Computed values

Formula	Symmetry	System	Functional	Remark	Result	experimental value
Cd5Zn2STe6	P1	-	PBEsol	-	computed maximum gap around the Fermi energy 0.658 eV; computed HOMO-LUMO energy gap ΔEHL 0.658 eV	-
MgCdZn2Te4	R3m	-	HISS	-	computed maximum gap around the Fermi energy 2.216 eV; computed HOMO-LUMO energy gap ΔEHL 2.216 eV	-
ScZnGaO4	Imma	-	r²SCAN+rVV10	-	computed maximum gap around the Fermi energy 3.348 eV; computed HOMO-LUMO energy gap ΔEHL 3.348 eV	-
NaLa2TaO6	R3	neutral Na-on-La antisite (site 1 of 2), 30-atom cell	B3PW91	doubtful: the cell, or its vacuum, may be too small for this result	computed maximum gap around the Fermi energy 3.140 eV; computed HOMO-LUMO energy gap ΔEHL 2.352 eV; maximum site-projected spin moment 0.598 μB	-
Cu2ZnSiS4	Pmn21	point defect Nb_Si, 1 in every 4 substituted	DD-r²SCANH	-	computed maximum gap around the Fermi energy 1.604 eV; computed HOMO-LUMO energy gap ΔEHL 1.604 eV; total magnetic moment per cell 1 μB; maximum site-projected spin moment 0.739 μB	undoped Cu2ZnSiS4 (orthorhombic wurtz-stannite, Pmn21): optical gap = 3.25 eV (optical band edge)
RbCaVCl6	P312	point defect Cl_i^{×}, 27-site supercell	AM05	-	computed maximum gap around the Fermi energy 1.255 eV; computed HOMO-LUMO energy gap ΔEHL 0.000 eV	-
In2TiO5	Cmcm	N substituting for O (2-fold site), 1 in 30	HSE06	doubtful	computed maximum gap around the Fermi energy 2.042 eV	-
Cd5Zn2Se3Te4	P1	-	optB88-vdW	-	computed maximum gap around the Fermi energy 0.610 eV; computed HOMO-LUMO energy gap ΔEHL 0.610 eV	-
Zn2AlNO2	Cmc21	point defect Cu_Zn, 1 in every 12 substituted	DD-RSH-CAM	doubtful	computed maximum gap around the Fermi energy 4.484 eV	-
NaCaLuH6	P-6	point defect He_i^{×}, 27-site supercell	r²SCAN50	-	computed maximum gap around the Fermi energy 6.977 eV; computed HOMO-LUMO energy gap ΔEHL 6.977 eV	-
Sr2FeTaO6	Fm-3m	-	HSE06	not the ground state	computed maximum gap around the Fermi energy 2.791 eV; computed HOMO-LUMO energy gap ΔEHL 2.791 eV; maximum site-projected spin moment 4.242 μB	Sr2FeTaO6 (alloy, Pnma): band gap = 2.08 eV (nanostructure, diffuse reflectance)
HfV2WO10	P4	neutral O interstitial, 28-atom cell	DD-RSH-CAM	-	computed maximum gap around the Fermi energy 3.452 eV; computed HOMO-LUMO energy gap ΔEHL 3.452 eV	-
K3Ag3Sb2	R-3m	As substituting for Sb, 1 in 8	HSE06	-	computed maximum gap around the Fermi energy 1.793 eV; computed HOMO-LUMO energy gap ΔEHL 1.793 eV	-
SnGe3Si2N8	R-3m	-	r²SCAN	-	computed maximum gap around the Fermi energy 1.819 eV; computed HOMO-LUMO energy gap ΔEHL 1.819 eV	-
wurtzite ZnTe	-	point defect Fe_Zn, 1 in every 18 substituted	SOGGA11	doubtful	computed maximum gap around the Fermi energy 0.554 eV	ZnTe (P63mc): band gap = 2.3 eV (nanostructure, micro-photoluminescence of single nanowires at room temperature)
WMoSSe3	P-6m2	-	HSE12	-	computed maximum gap around the Fermi energy 1.159 eV; computed HOMO-LUMO energy gap ΔEHL 1.159 eV	-